First-principles data

Task: estimate the optPBE-vdW result for TeSe2 [C2/m] (-1% uniaxial strain along [001]).
Answer: theoretical electronic band gap 0.2 eV

Task: estimate the DD-r2SCANH result for β-copper aluminum oxide.
Answer: theoretical electronic band gap 2.6 eV

Task: estimate the HSE06 result for InAl3N4 [Pm] (-1% biaxial strain in the (010) plane).
Answer: theoretical electronic band gap 3.5 eV

Task: estimate the WC result for B2NP [Pmc21] (+3.6% biaxial strain in the (001) plane).
Answer: theoretical electronic band gap 0.8 eV

Q: What does r2SCAN give for ordered Rb₀.₅Na₀.₅Br [P4/nmm]?
A: The theoretical electronic band gap is 4.4 eV.

When SiP (Cmc21) at ambient pressure is measured, the band gap is 1.71 eV.
Q: What does HSE12s give for silicon phosphide [R3m] (under 2 GPa pressure)?
A: The theoretical electronic band gap is 0.3 eV.

Task: estimate the B3PW91 result for MgHg3S2Te2 [R3m] (+2% biaxial strain in the (0001) plane, other dimensions held).
Answer: theoretical electronic band gap 0.3 eV

Task: estimate the r2SCAN result for Rb₂PbAs₂ [Ibam].
Answer: theoretical electronic band gap 0.8 eV

Q: What does LDA give for SnTi2Te6 [C2/m]?
A: The theoretical electronic band gap is 0.0 eV.

In the lab, MgSe (zincblende, F-43m) shows a band gap of 4.0 eV.
Q: What does vdW-DF-cx give for B1 magnesium selenide?
A: The theoretical electronic band gap is 2.0 eV.

Q: What does HSE06 give for LaAg₂Al₂ [I4/mmm] (under 3 GPa pressure)?
A: The theoretical electronic band gap is 0.0 eV.

Task: estimate the TM result for Be₃CdSeTe₃ [R3m].
Answer: theoretical electronic band gap 0.8 eV